First-principles data

In experiments on C15H14BrNO4 (P1), the volume is 9.79 Å³/atom (150 K, diffraction). Calculations on C15H14BrNO4 (space group P1) with r2SCAN+rVV10 yield a volume of 9 Å³/atom.

With DFT-r2SCAN, we obtain for Ho4Zn5Ge6 (space group Cmc21) a volume of 20 Å³/atom.

With DFT-r2SCAN, we obtain for Ti3N2 (space group No. 164) a volume of 11 Å³/atom.

Calculations on CoNiCsCl6 (space group No. 149) with r2SCAN+U+rVV10 yield a volume of 27 Å³/atom.

Calculations on Sn2RhY (space group No. 63) with DFT-r2SCAN yield a volume of 22 Å³/atom.

Calculations on BaNiP2O8 (space group No. 12) with r2SCAN+U yield a volume of 13 Å³/atom.

Calculations on AgZrO5As (space group No. 15) with DFT-r2SCAN yield a volume of 14 Å³/atom.

Experimentally, C30H12F6N2O2S4 (P-1) has a volume of 11.50 Å³/atom (93 K, diffraction). With r2SCAN+rVV10, we obtain for C30H12F6N2O2S4 (space group No. 2) a volume of 11 Å³/atom.

Calculations on Cd3(SeO3)2Cl2 (space group C2/m) with DFT-r2SCAN yield a volume of 17 Å³/atom.

Calculations on Cs3Sn2I5Cl2 (space group I4/mmm) with r2SCAN+rVV10 yield a volume of 47 Å³/atom.

Experimentally, C5H13KN2O9P2 (P-1) has a volume of 9.85 Å³/atom (295 K, diffraction). With r2SCAN+rVV10, we obtain for C5H13KN2O9P2 (space group No. 2) a volume of 9 Å³/atom.

In the lab, Sb2OS2 (P-1) shows a volume of 21.36 Å³/atom (diffraction). With r2SCAN+rVV10, we obtain for antimony oxysulfide (space group No. 36) a volume of 21 Å³/atom.

Calculations on V8Fe (space group I4/mmm) with DFT-r2SCAN yield a volume of 13 Å³/atom.

With DFT-r2SCAN, we obtain for IrCo2Zr5 (space group No. 140) a volume of 18 Å³/atom.

With DFT-r2SCAN, we obtain for ZrPt6Ga (space group P4/mmm) a volume of 16 Å³/atom.

Calculations on IrFeZr4 (space group No. 97) with DFT-r2SCAN yield a volume of 20 Å³/atom.

Calculations on Ag3CrSe4 (space group P-43m) with r2SCAN+rVV10 yield a volume of 29 Å³/atom.

Calculations on MnBaH2Cl8 (space group No. 12) with r2SCAN+U+rVV10 yield a volume of 23 Å³/atom.

Measurements on Na2Ga2As3 (P21/c) find a volume of 22.81 Å³/atom (diffraction). With DFT-r2SCAN, we obtain for Na2Ga2As3 (space group P21/c) a volume of 23 Å³/atom.

Calculations on Zn2Ni2NbTi2 (space group No. 166) with DFT-r2SCAN yield a volume of 15 Å³/atom.

Calculations on Ti2Ge3 (space group No. 64) with DFT-r2SCAN yield a volume of 17 Å³/atom.

With r2SCAN+rVV10, we obtain for HfHgTl2Cl6 (space group No. 146) a volume of 33 Å³/atom.

With DFT-r2SCAN, we obtain for Na3Sc3TeS8 (space group R-3m) a volume of 22 Å³/atom.

With DFT-r2SCAN, we obtain for Sn2Hg2Sr (space group No. 12) a volume of 28 Å³/atom.